Simulation summary

monoclinic WO2 by r2SCAN+rVV10 → volume 11.0 Å³ per atom [measured: volume = 11.09 Å³/atom (diffraction)]
Na2HgSn (Cmcm), (110) surface by r2SCAN+rVV10 → surface energy 0.42 J/m²
hexagonal Zr6MnSb2 (#189), double counting: fixed, kelvin: 600 by PBEsol+DMFT at 600 K with a fixed double counting, paramagnetic → paramagnet's gap by DMFT 0.0 eV, mass enhancement by DMFT 1.30, electronic heat capacity coefficient γ by DMFT, per formula unit 40.8 mJ/(mol K²), paramagnet's largest lasting local moment along one axis by DMFT 1.10 μB, largest instantaneous local moment along one axis by DMFT 2.30 μB
SbSI (P3m1) by HSE06 hybrid DFT → computed least direct gap 2.03 eV, computed band gap with spin-orbit coupling 1.52 eV [measured: SbSI (phase not stated): smallest direct gap = 2.03 eV (thermoabsorption), band gap = 1.84 eV (indirect, microrods)]
Cu2MgGeTe4 (I-42m) by r2SCAN+rVV10 → volume 28.0 Å³ per atom
orthorhombic V5Mn2Zn3 (#51) by r2SCAN meta-GGA (remark: the magnetic order is undecided) → largest atomic moment 3.16 μB, magnetisation 0.04 T, size of the spin polarisation at Fermi level 4 %
BaZnSbTe4 (P21/c) by r2SCAN meta-GGA → computed least direct gap 1.27 eV
Zr15N16 (Im-3m) by r2SCAN meta-GGA → formation energy -1.90 eV per atom
triclinic RuSnSi2As5 (#2) by r2SCAN+rVV10 → density 5.82 g/cm³, energy above competing phases 141 meV/atom, cohesive energy 3.99 eV/atom
monoclinic Nb2Mo2O11 (#8) by r2SCAN meta-GGA → volume 14.1 Å³ per atom
LiCoSi (Pnma) by r2SCAN meta-GGA → net magnetic moment 0.00 μB per atom
orthorhombic Ti3BO (#63), (0 1 1) face by r2SCAN meta-GGA → surface energy 2.20 J/m²
Hf2TeO6 (P-1) by r2SCAN+rVV10 → volume 12.5 Å³ per atom
monoclinic Cr6Ru (#11) by r2SCAN meta-GGA → volume 13.2 Å³ per atom
AgFe5O8 (P4332) by r2SCAN+U → shear modulus 64 GPa, Young's modulus 173 GPa
tetragonal BeV4O9 (#85) by r2SCANh → net magnetic moment 0.00 μB per atom
monoclinic V2O5 (#12), (2 0 1) face by r2SCAN meta-GGA → surface energy 0.16 J/m²
orthorhombic FeOCl2 (#71) by r2SCAN+U+rVV10 → density 3.14 g/cm³, energy above competing phases 322 meV/atom, states at Fermi level 0.05 per eV per atom
Au2VSb (C2/m) by r2SCAN+rVV10 → formation energy -0.02 eV per atom
orthorhombic Cu2As2O7 (#43) by r2SCAN+U → largest atomic moment 0.74 μB, magnetisation 0.00 T, lead of parallel spins over the best other order -5 meV per magnetic atom
NaRu2O4 (Pnma) by r2SCAN meta-GGA → density 6.46 g/cm³, energy above competing phases 6 meV/atom, cohesive energy 4.87 eV/atom, states at Fermi level 0.28 per eV per atom
monoclinic LaO(OH) (#11) by HSE06 hybrid DFT → computed band gap 5.43 eV
orthorhombic Zr3Mo3B2CN3 (#38) by r2SCAN meta-GGA → density 7.85 g/cm³, energy above competing phases 85 meV/atom, cohesive energy 6.81 eV/atom, states at Fermi level 0.34 per eV per atom
orthorhombic Zn2MoO5 (#40) by r2SCAN meta-GGA → volume 12.2 Å³ per atom